Calculated properties

crystal  space group  system  measured  method  result
GeP4Si2  P-1, triclinic  -  -  r²SCAN+rVV10  D_calc 3.57 g/cm³; signed distance to the hull of all other phases (positive above) 60 meV atom⁻¹; cohesive energy E_c 4.07 eV atom⁻¹; DOS at E_F 0.10 per eV per atom
InCrO3  R3c  -  InCrO3 (Pnma): ordered moment 2.5 μB (for Cr, at 1.5 K, by neutron diffraction, on a polycrystal)  DFT (r2SCAN)  largest local moment 2.42 μB; magnetization 0.00 T; energy gain of the FM state over the most stable alternative spin configuration -1 meV per magnetic atom
RbInO2  I-42d  (110) surface  -  r²SCAN+rVV10  surface energy per unit area 1.05 J/m^2
B4MnSc  Pbam, orthorhombic  -  -  DFT (r2SCAN)  V/N 8.8 A^3/atom
As5LaSi3  Pnma, orthorhombic  -  -  r²SCAN+rVV10  D_calc 4.70 g/cm³; signed distance to the hull of all other phases (positive above) 44 meV atom⁻¹; cohesive energy E_c 4.23 eV atom⁻¹
Co3Mn (10-10) surface  P63/mmc, hexagonal  -  -  DFT (r2SCAN)  surface energy per unit area 1.89 J/m^2
LiNO2Y2  R3m, rhombohedral  -  -  r²SCAN+rVV10  bulk modulus 114 GPa
BaRu2O6  P-31m  -  -  hybrid DFT (HSE06)  theoretical E_g 2.19 eV
CuSe3Ta  P21/m, monoclinic  -  -  the learned potential PET-MAD, at its own relaxed structure and not DFT's  mean atomic volume of the MLFF-optimized structure 23.43 A^3/atom; formation energy ΔE_f with structures relaxed and evaluated by a machine-learned interatomic potential -0.706 eV atom⁻¹; formation energy with respect to competing phases, with relaxations and energies from the same ML interatomic potential 9 meV atom⁻¹
Ag3AlGe2  P3, trigonal  -  -  DFT (r2SCAN)  net magnetization 0.00 μ_B/atom
CsFeSe2  C2/m, monoclinic  -  -  r²SCAN+rVV10  shear modulus of elasticity 8 GPa; E 21 GPa
MgTcCN  R3m  -  -  hybrid DFT (HSE06)  theoretical direct band gap 2.36 eV
Fe2Nb (211) surface  Fd-3m, cubic  -  -  r²SCAN+rVV10  surface energy per unit area 3.06 J/m^2
CaF2OPt  P-3m1, trigonal  -  -  DFT (r2SCAN)  formation energy from the elements -2.44 eV atom⁻¹
NiP2Se7  P-3m1, trigonal  -  -  r²SCAN+rVV10  formation energy from the elements 0.05 eV atom⁻¹
Li2BeF4  Pnma  -  -  r²SCAN+rVV10  net magnetization 0.00 μ_B/atom
BeCaMnP2  P-3m1, trigonal  -  -  DFT (r2SCAN)  bulk modulus 72 GPa
SrMo6Se6  P-6  -  -  hybrid DFT (HSE06)  theoretical direct band gap 0.47 eV
Fe5Si2S  R-3m  -  -  DFT (r2SCAN)  D_calc 6.21 g/cm³; signed distance to the hull of all other phases (positive above) 124 meV atom⁻¹; cohesive energy E_c 4.64 eV atom⁻¹; DOS at E_F 0.34 per eV per atom
BiLa2S5  P-1, triclinic  -  -  r²SCAN+rVV10  V/N 24.9 A^3/atom
As4Mg3Sb2  R-3m, rhombohedral  -  -  r²SCAN+rVV10  D_calc 4.50 g/cm³; signed distance to the hull of all other phases (positive above) 126 meV atom⁻¹; cohesive energy E_c 2.91 eV atom⁻¹; DOS at E_F 0.22 per eV per atom
Ga2Ni3Sb4  P21/m, monoclinic  -  -  r²SCAN+rVV10  D_calc 7.99 g/cm³; signed distance to the hull of all other phases (positive above) 53 meV atom⁻¹; cohesive energy E_c 3.78 eV atom⁻¹; DOS at E_F 0.35 per eV per atom
Na4CdO3  I-4m2  -  -  r²SCAN+rVV10  D_calc 3.64 g/cm³; signed distance to the hull of all other phases (positive above) 97 meV atom⁻¹; cohesive energy E_c 3.09 eV atom⁻¹
Cr2MnTe4V  P-1, triclinic  -  -  DFT (r2SCAN)  V/N 23.9 A^3/atom